| Compound | Space group | System | lab value | Functional | Remark | Result |
|---|---|---|---|---|---|---|
| molybdenum(IV) selenide (MoSe2) | - | sheet | - | HSE06 | - | electron affinity 3.64 eV |
| La2MoN2O2 | P-6m2 | - | - | MACE-MPA-0 (machine-learned potential) | - | lowest optical phonon at the zone centre (negative if imaginary) 11.15 cm⁻¹ |
| GeHfO8Si2 | P3 | - | - | MACE-MPA-0 (machine-learned potential) | - | lowest optical phonon at the zone centre (negative if imaginary) -32.34 cm⁻¹ |
| fcc nickel | - | - | volume = 10.94 Å³/atom (diffraction) | vdW-DF-cx | - | volume 10.5 Å³ per atom |
| MoReS4 | P-6m2 | - | - | LDA | - | density of states within about 0.2 eV of the Fermi level 0.560 states/eV per atom |
| TiNiSi-type MnNiSi | - | - | a = 5.901, b = 3.606, c = 6.902 Å (on the paper's own axes) | PBEsol | - | density 6.827 g/cm³; mean distance to the nearest neighbour 2.297 Å; lattice constant a 5.736 Å; lattice constant b 3.525 Å; lattice constant c 6.818 Å; mean distance from the Ni site to its 4 nearest neighbours 2.251 Å |
| Pd2SiGe | Pmc21 | - | - | SevenNet-0 (machine-learned potential) | - | shear modulus (Hill average) 22.50 GPa; Young's modulus (Hill average) 63.63 GPa; Poisson's ratio (Hill average) 0.414; longitudinal speed of sound in a polycrystal 4.301 km/s; transverse speed of sound in a polycrystal 1.650 km/s; elastic Debye temperature 222.3 K |
| ordered Sc0.875In0.125N | P2/m | - | - | HSE06 | - | calculated smallest direct gap 1.427 eV |
| MgCu2-type Al2Ca | - | (001)-plane biaxial strain: +1% | - | WC | - | density of states within about 0.2 eV of the Fermi level 0.459 states/eV per atom |
| CoNi2Pd | Cmmm | - | - | PBE | - | density of states within about 0.2 eV of the Fermi level 1.436 states/eV per atom; mean Fermi velocity 2.308 10⁵ m/s; spin polarisation near the Fermi level -78.07 %; largest spin moment on one atom 1.862 μB; Drude plasma energy (mean over directions) 5.896 eV; resistivity times mean free path, ρλ (mean over directions) 6.123 10⁻¹⁶ Ω m² |
| MgZnO2 | R3m | +2.4% biaxial strain in the (0001) plane | - | PBEsol | doubtful | hole mass (harmonic mean over directions) 0.662 m_e |
| L1₀-ordered AgAu | - | (100)-plane biaxial strain: +0.5% | - | PBE | - | lattice constant c 4.232 Å; density 14.12 g/cm³; mean distance to the nearest neighbour 2.897 Å; shortest distance from Ag to its first shell of neighbours 2.897 Å; longest distance from Ag to its first shell of neighbours 2.952 Å; strain normal to the (100) plane -0.419 % |
| AlInN6Sc4 | C2/m | - | - | PBEsol | - | mean distance from the Al site to its 6 nearest neighbours 2.138 Å |
| tetratantalum hafnium pentacarbide (HfTa4C5) | R-3m | (0001)-plane biaxial strain: +1% | - | r2SCAN | - | density of states within about 0.2 eV of the Fermi level 0.255 states/eV per atom |
| lanthanum orthotantalate (LaTaO4) | P2/c | - | - | PBEsol | - | bulk modulus 147 GPa |
| LaTaN2O | Fmmm | +1% uniaxial strain along [010] | - | PBEsol | doubtful | hole mass (harmonic mean over directions) 0.297 m_e |
| Ag2InO5V | P4mm | - | - | r2SCAN | - | density 6.393 g/cm³; mean distance to the nearest neighbour 2.049 Å; lattice constant a 3.879 Å; lattice constant c 7.968 Å; mean distance from the V site to its first shell of neighbours 1.669 Å |
| CuMn2S4Sc | P4/mmm | - | - | SevenNet-0 (machine-learned potential) | doubtful: it relaxed to a cell whose proportions differ from the given one's by over 8% | formation energy -0.56 eV per atom |
| CaO6PbTi2 | P4/mmm | - | - | PBE | doubtful | hole mass (harmonic mean over directions) 1.436 m_e |
| AgCuO | Cmcm | (100)-plane biaxial strain: +1.5% | - | PET-OMat-S (machine-learned potential) | - | volume 14.4 Å³ per atom |
| FeMn | P4/mmm | +1.6% [001] uniaxial strain | - | MEAM (force field) | - | lowest optical phonon at the zone centre (negative if imaginary) 132.4 cm⁻¹ |
| Pt3Ti | Pm-3m | with the lattice vectors of TiCo3 | - | optB88-vdW | doubtful | density of states within about 0.2 eV of the Fermi level 0.422 states/eV per atom |
| NbSSe3W | - | sheet, +0.8% in-plane biaxial strain | - | GFN1-xTB (tight binding) | - | density of states within about 0.2 eV of the Fermi level 0.732 states/eV per atom; energy relative to the unstrained cell 1.132 meV/atom; mean in-plane stress, positive in tension 0.632 N/m |
| ordered In0.75Al0.25N | R3m | (10-10)-plane biaxial strain: -1% | - | GFN1-xTB (tight binding) | - | volume 15.9 Å³ per atom |